Calculated properties

* Ag7V2O2Br9 (space group Immm): r²SCAN+U+rVV10 V/N 22 Å³/atom
* Lu3O4F (space group R-3m): DFT-PBE V/N 14 Å³/atom
* V2FePd3 intermetallic (space group Cmmm): DFT-r2SCAN V/N 14 Å³/atom
* GaWCl6 (gallium tungsten chloride) (space group P21/m): r²SCAN+U+rVV10 V/N 28 Å³/atom
* RbNaPbF6 (rubidium sodium lead fluoride) (space group P312): DFT-r2SCAN V/N 20 Å³/atom
* Sr5(PO4)3Br (space group P63/m): DFT-r2SCAN V/N 15 Å³/atom [lab value: volume 14.79 Å³/atom (293 K, diffraction)]
* V2MoB4 (vanadium molybdenum boride) (space group Immm): DFT-r2SCAN V/N 9 Å³/atom
* Li4Ni3GaGe2 (lithium nickel gallium germanide) (space group R3m): DFT-r2SCAN V/N 12 Å³/atom
* Ni3HgSnS2 (space group R-3m): DFT-r2SCAN V/N 16 Å³/atom
* Al2O2BrCl (space group Pmm2): DFT-r2SCAN V/N 16 Å³/atom
* Rb2AgFeF6 (rubidium silver iron fluoride) (space group Fm-3m): DFT-HSE06 V/N 17 Å³/atom
* Eu(OH)Br2 (space group Pmmn): DFT-r2SCAN V/N 22 Å³/atom
* YbPdAl2 intermetallic (space group Cmcm): DFT-r2SCAN V/N 19 Å³/atom
* V2Ru intermetallic (space group I4/mmm): DFT-r2SCAN V/N 13 Å³/atom
* YNiMn2O6 (yttrium nickel manganese oxide) (space group Pc): r²SCAN+U V/N 10 Å³/atom
* PtIn2Br6 (platinum indium bromide) (space group Fm-3m): r²SCAN+rVV10 V/N 29 Å³/atom
* NiF3 (nickel fluoride) (space group C2/m): r²SCAN+U V/N 15 Å³/atom
* Ba3Nb4O12 (space group P4/mmm): DFT-r2SCAN V/N 14 Å³/atom
* NiRe2O8 (nickel rhenium oxide) (space group P-3m1): r²SCAN+rVV10 V/N 15 Å³/atom
* BaTe3 (barium telluride) (space group P-421m): r²SCAN+rVV10 V/N 35 Å³/atom
* Ti2O3 (titanium oxide) (space group C2/m): r²SCAN+U V/N 11 Å³/atom [lab value: Ti2O3 (R-3c): volume 10.53 Å³/atom (diffraction)]
* SrPtGe3 (strontium platinum germanide) (space group I4mm): DFT-r2SCAN V/N 21 Å³/atom
* AlCrTaO6 (aluminum chromium tantalum oxide) (space group P42nm): r²SCAN+U V/N 10 Å³/atom
* Ca3SmMgCu intermetallic (space group F-43m): DFT-r2SCAN V/N 31 Å³/atom